First-principles data

| formula | symmetry | system | method | remark | result | observed |
|---|---|---|---|---|---|---|
| GeSiO₄ | P2/c | (001) surface plane, 4.7 Å film | DFT-PBEsol | - | VBM depth below vacuum 7.6 eV | - |
| VS | Pnma | - | DFT-PBEsol | - | volume per atom 13 Å^3/atom | volume 14.11 Å³/atom (diffraction) |
| hafnium(IV) oxide | P4₂/nmc | (101) surface plane, 11.9 Å film | DFT-PBE | - | average distance from each atom to its closest neighbor 2.083 Å; distance between the top and bottom atomic planes of the slab 10.51 Å; shortest nearest-neighbor distance 2.054 Å | - |
| SnAuCu | - | (001) film, about 13 Å thick, with In for the outermost Sn | WC | doubtful | mean density of states in a window of roughly ±0.2 eV centred on EF 0.428 states/eV per atom | - |
| chromium silicon tritelluride | R3̄ | neutral carbon interstitial (Cᵢ), 30-atom cell, from the pure elements | DFT-r2SCAN | doubtful: it includes the strain energy of another functional's geometry | ΔEf 3.4 eV | - |
| SnBa | Cmcm | (001) surface plane, 14.2 Å film | DFT-PBE | - | electron work function 3.0 eV | - |
| HfWN2 | P-6m2 | (11-20) surface, 4.4 Å film | DFT-PBEsol | - | mean density of states in a window of roughly ±0.2 eV centred on EF 0.778 states/eV per atom | - |
| B2 FeCo | Pm3̄m | - | EAM (force field) | - | volume per atom 11 Å^3/atom | volume 11.66 Å³/atom (diffraction) |
| Sn2Ge2S7Se | P3m1 | - | r²SCAN+D3(BJ) | doubtful: so small a gap may close between the k-points | computed energy band gap 0.1 eV | - |
| CSiO₄ | P321 | - | DFT-PBE | - | volume per atom 12 Å^3/atom | - |
| N-phase sodium metaniobate | - | titanium substituting for niobium (TiNb), 1 in 8 | DFT (LDA) | - | energy of substitution 1.6 eV | - |
| MnNaH₄ | Cmmm | - | DFT-PBE | - | net magnetization 0.5 μ_B/atom | - |
| Ga₂SeS | R3m | sheet, 2 layers | PBE0@PBE | - | computed lowest direct band-gap energy E_dir 3.183 eV | - |
| TaRu2Al | P4/mmm | (110) surface, 6.6 Å film | DFT-PBE | - | E_surf 2.4 J/m2 | - |
| Pt₄Ir | I4/m | (001) surface plane, 5.9 Å film | DFT-PBE | - | E_surf 2.0 J/m2 | - |
| calcium monotelluride | - | (110) film, about 9 Å thick | DFT-r2SCAN | - | E_vac − E_CBM 2.7 eV | - |